HoIr (Pm-3m): theory against experiment

### Lattice constant a
| source | value | notes |
|---|---|---|
| DFT-r2SCAN | 3.387 Å | calculated |
| MS2 | 3.36 Å | calculated |
| rVV10 | 3.44 Å | calculated |
| vdW-DF2 | 3.5 Å | calculated |
| r2SCAN+D3 | 3.37 Å | calculated |
| r2SCANh | 3.382 Å | calculated |
| DFT (LDA) | 3.33 Å | calculated |
| revTPSS | 3.367 Å | calculated |
| DFT-HSE06 | 3.385 Å | calculated |
| DFT-PBEsol | 3.36 Å | calculated |
| revPBE | 3.429 Å | calculated |
| B3LYP | 3.433 Å | calculated |
| OFR2 | 3.368 Å | calculated |
| DFT-PBE | 3.41 Å | calculated |
| measured | 3.383 Å | diffraction |

### Formation energy
| source | value | notes |
|---|---|---|
| DFT-HSE06 | -0.963 eV/atom | calculated |
| DFT-PBE | -0.836 eV/atom | calculated |
| LAK | -0.989 eV/atom | calculated |
| DFT-r2SCAN | -0.973 eV/atom | calculated |
| AM05 | -0.771 eV/atom | calculated |
| HSE06, corrected for spin-orbit coupling | -0.974 eV/atom | calculated |
| rev-vdW-DF2 | -0.895 eV/atom | calculated |
| DFT (LDA) | -0.857 eV/atom | calculated |
| BLYP | -1.017 eV/atom | calculated |
| DFT-PBEsol | -0.817 eV/atom | calculated |
| vdW-DF-cx | -0.867 eV/atom | calculated |
| PBE+D3 | -0.84 eV/atom | calculated |
| r2SCAN+D3 | -0.968 eV/atom | calculated |
| HSE06+D3 | -1.01 eV/atom | calculated |
| measured | -161 kJ/mol, or -0.836 eV/atom | formation enthalpy, 298 K, high temperature calorimetry |

### Volume
| source | value | notes |
|---|---|---|
| r2SCANh | 19.35 Å³/atom | calculated |
| DFT-r2SCAN | 19.42 Å³/atom | calculated |
| vdW-DF3-opt2 | 19.31 Å³/atom | calculated |
| revPBE | 20.16 Å³/atom | calculated |
| SCAN | 19.02 Å³/atom | calculated |
| MACE-MPA-0 (a learned potential that was trained on PBE), at its own relaxed structure and not DFT's | 19.88 Å³/atom | calculated |
| DFT-PBEsol | 18.97 Å³/atom | calculated |
| HSE06+D3 | 18.49 Å³/atom | calculated |
| revPBE+D3 | 18.96 Å³/atom | calculated |
| RPBE | 20.3 Å³/atom | calculated |
| r2SCAN+D4 | 19.23 Å³/atom | calculated |
| DFT-PBE | 19.82 Å³/atom | calculated |
| DFT-HSE06 | 19.39 Å³/atom | calculated |
| DFT (LDA) | 18.46 Å³/atom | calculated |
| measured | 19.36 Å³/atom | diffraction |